Calculated properties

AlB2-type niobium diboride (P6/mmm, No. 191), neutral H interstitial (H(i)), supercell of 24 atoms
functional: SCAN
DOS near EF (about ±0.4 eV): 0.311 states/eV per atom

orthorhombic BaRu2Ge2 (Fddd, No. 70), neutral Ru-on-Ge antisite defect (Ru(Ge)), supercell of 30 atoms
functional: r2SCAN
avg. 1NN radial relaxation around the defect (+ outward, − inward): -0.042 Å
maximum host-atom displacement Δr_max: 0.101 Å

tetragonal YPd5Ga (P4/mmm, No. 123), neutral Y vacancy (V(Y)), supercell of 28 atoms
functional: PBEsol
DOS near EF (about ±0.4 eV): 0.678 states/eV per atom

tetragonal YbCuAs2 (P4/nmm, No. 129), Si replacing As (Si(As)) (8-fold site), 1 of 16 replaced
functional: r2SCAN
a-axis lattice constant: 3.876 Å
cell length c: 9.803 Å
mean dopant-site bond length (CN = 8): 2.856 Å
volumetric strain based on volume per atom: -0.392 %

monoclinic Cd2Hg2STe3 (Cm, No. 8), (010) surface, t_film = 6.7 Å
functional: r2SCAN
conduction band minimum below the vacuum level: 4.13 eV

NbPt3, (100) film, approx. thickness 9 Å, Pd instead of the outermost Pt
functional: HSE06
theoretical band gap Eg: 0.00 eV

monoclinic Ge2SnCl7F (Cm, No. 8)
functional: vdW-DF-cx
enthalpy of mixing ΔH_mix from the C2/m end members Ge2SnF8 and Ge2SnCl8: 11.03 meV per atom

rhombohedral Mg2Cd3Te5 (R3m, No. 160), (11-20) surface, t_film = 6.9 Å
functional: r2SCAN
average distance from each atom to its closest neighbor: 2.767 Å
geometric slab thickness excluding atomic radii: 5.024 Å
shortest interatomic contact: 2.729 Å

rhombohedral BaHfP2 (R-3m, No. 166)
functional: r2SCAN
a-axis lattice constant: 3.959 Å
cell length c: 21.64 Å

trigonal Nb10Si6C (P-31m, No. 162), neutral Si vacancy (V(Si)), supercell of 34 atoms
functional: r2SCAN
avg. 1NN radial relaxation around the defect (+ outward, − inward): -0.022 Å
maximum host-atom displacement Δr_max: 0.098 Å

3R-LaCuO2, Cr replacing Cu (Cr(Cu)), 1 of 8 replaced
functional: LDA
remark: doubtful: differences from other cells or methods may come from unequal k-meshes, smearings or other settings
maximum local spin moment: 4.525 μB

tetragonal W2Al5 (P4/mbm, No. 127), (100) surface, t_film = 4.6 Å
functional: r2SCAN
surface energy σ: 2.09 J/m2

Sc3Pd2Zn7 (C2/m)
functional: r2SCAN
a-axis lattice constant: 8.948 Å
cell length b: 5.165 Å
cell length c: 8.954 Å

ScZrIn, (100) film, about 8 Å thick, with Ga for the outermost In
functional: r2SCAN
DOS near EF (about ±0.2 eV): 1.001 states/eV per atom

monoclinic PbCdOCl2 (P21/c, No. 14)
functional: r2SCAN+rVV10
harmonic mean of the directional hole effective masses: 2.064 m_0

tetragonal K2SBrCl5 (I4mm, No. 107)
functional: TPSS
remark: doubtful: it includes the strain energy of another functional's geometry
enthalpy of mixing ΔH_mix from the Fm-3m end members K2SCl6 and K2SBr6: 2.988 meV per atom

triclinic Pd3InAs (P1, No. 1)
functional: PBEsol
DOS near EF (about ±0.4 eV): 0.391 states/eV per atom

orthorhombic NaCN4H3O (Pmma, No. 51)
functional: HSE06+D3
average volume per atom: 10.2 Å^3/atom
measured: volume = 10.64 Å³/atom (diffraction)

Ti2Pd2Ag, (100) film, ≈15-Å-thick layer with the outermost Pd substituted by Ni, indices in the ordered crystal's lattice basis
functional: PBEsol
magnetic moment: 0.05 μB/atom

SrZn3 (Pmmn)
functional: HSE03
DOS near EF (about ±0.4 eV): 0.428 states/eV per atom

rhombohedral GdNiAl4Ge2 (R-3m, No. 166), Sn replacing Ge (Sn(Ge)), 1 of 8 replaced
functional: BEEF-vdW
remark: doubtful: it includes the strain energy of another functional's geometry
energy of substitution: 0.85 eV

monoclinic SnPtS2Te2 (Pm, No. 6), neutral interstitial S (S(i)), 24-atom cell, chemical potentials of the pure elements
functional: rVV10
formation energy: 0.94 eV

Cd2Zn3S4Se (Imm2), (010) surface, 7.9 Å film
functional: HISS
remark: doubtful: it includes the strain energy of another functional's geometry
surface energy σ: 0.45 J/m2

monoclinic Hf3VO8 (C2/m, No. 12), neutral O vacancy (Vac(O)) (site 1 of 3), 36-atom cell, chemical potentials of the pure elements
functional: r2SCAN
formation energy: 4.90 eV

tetragonal Zr2VSi2 (P4/mbm, No. 127), (100) surface, t_film = 6.6 Å
functional: SOGGA
remark: doubtful: it includes the strain energy of another functional's geometry
surface energy σ: 2.75 J/m2

triclinic InAlSe2 (P-1, No. 2), (010) surface, t_film = 10.1 Å
functional: PET-MAD-S 1.6 (machine-learned potential)
surface energy σ: 0.15 J/m2

Y6CoSn2 (P31m)
functional: HSE12s
remark: doubtful: the average over energy may be far from the value at the Fermi level itself, and can even change the other way
DOS near EF (about ±0.4 eV): 0.966 states/eV per atom

Fe3Co4Al (P4/mmm)
functional: PBEsol+DMFT
largest long-lived d-shell local moment in the paramagnetic state: 2.520 μB
largest instantaneous d-shell magnetic moment: 2.751 μB

hexagonal WNi2 (P6/mmm, No. 191)
functional: r2SCAN
remark: without LO-TO splitting
highest-frequency Γ mode without LO–TO splitting: 324 1/cm

tetragonal La3ScZn4 (P4/mmm, No. 123), (110) surface, t_film = 9.8 Å
functional: HSE06
vacuum work function: 3.03 eV

triclinic zinc metatitanate (P-1, No. 2), neutral O vacancy (V(O)) (4-fold site), 30-atom cell, chemical potentials of the pure elements
functional: AM05
remark: doubtful: it includes the strain energy of another functional's geometry
formation energy: 4.80 eV

trigonal Si5C (P-3m1, No. 164), neutral Si vacancy (V(Si)) (site 2 of 5), Si-rich environment, 36 atoms per supercell
functional: SevenNet-l3i5 (machine-learned potential)
formation energy: 1.22 eV